First-principles data

When tetragonal gallium monoselenide (GaSe) (space group I4/mcm) is calculated with MACE-MPA-0 (machine-learned potential), the atomic volume is 24 Å3/atom. Measurements on GaSe (P63/mmc) find a volume of 24.13 Å³/atom (diffraction).
We ran GGA-PBEsol on monoclinic Cd₂Sn₂GeO₈ (space group C2/m) and found that its theoretical minimum vertical band gap is 0.782 eV.
We ran PBE+D3(BJ) on orthorhombic germanium(II) fluoride (GeF₂) (space group Pnma) (+1.5% biaxial strain in (001), no Poisson relaxation) and found that its theoretical minimum vertical band gap is 4.380 eV.
We ran PET-OMAD-S (machine-learned potential) on Heusler TiFe₂Sn (-1.5% biaxial strain parallel to (001)) and found that its frequency of the lowest Γ-point optical mode (negative values denote imaginary frequencies) is 223.0 cm-1.
When rhombohedral Li₄AsCl (space group R-3m) is calculated with GGA-PBE, the enthalpy of formation is -1.0 eV per atom.
When trigonal Ge₃SSe₂ (space group P-3m1) is calculated with GGA-PBEsol, the frequency of the lowest Γ-point optical mode (negative values denote imaginary frequencies) is -81.93 cm-1.
We ran PET-OMat-S (machine-learned potential) on MnCo7 (space group P4/mmm) and found that its atomic volume is 11 Å3/atom.
When CdIn2S4 (space group Fd-3m) is calculated with GGA-PBEsol, the atomic volume is 23 Å3/atom. Experiment gives CdIn2S4 (Fd-3m) a volume of 22.48 Å³/atom (diffraction).
When orthorhombic Rb₂MnSnO₃ (rubidium manganese tin oxide) (space group Pnma) is calculated with PBE+U, the largest local spin magnetic moment μ_spin is 4.480 μB.
When monoclinic HfPtS₄ (hafnium platinum sulfide) (space group P2/m) (-2.4% biaxial strain parallel to (100)) is calculated with PBE+D3(BJ) (remark: without LO-TO splitting), the highest phonon wavenumber at q = 0 (without LO–TO splitting) is 356 cm-1.
When monoclinic YLuF₆ (yttrium lutetium fluoride) (space group P2/m) is calculated with GGA-PBE (remark: doubtful), the frequency of the lowest Γ-point optical mode (negative values denote imaginary frequencies) is 50.75 cm-1.
When monoclinic Ti₂PdNiSi₄ (titanium palladium nickel silicide) (space group Pm) is calculated with PET-OMat-S (machine-learned potential) (remark: without LO-TO splitting), the highest phonon wavenumber at q = 0 (without LO–TO splitting) is 451 cm-1.